First-principles data

Within rSCAN, Li5TaO5 (space group C2/m) (-1.6% uniaxial strain along [100]) is found to have a V/N of 10 Å^3/atom.

Within PBE, fcc Ir (space group Fm-3m) is found to have a V/N of 15 Å^3/atom. Experimentally, Ir (Fm-3m) has a volume of 14.15 Å³/atom (diffraction).

TiGa (space group P4/nmm) was studied in r2SCAN, where its V/N equals 16 Å^3/atom.

Within PBEsol, Mn₂Cu₂GeSb (space group Pmm2) is found to have a V/N of 15 Å^3/atom.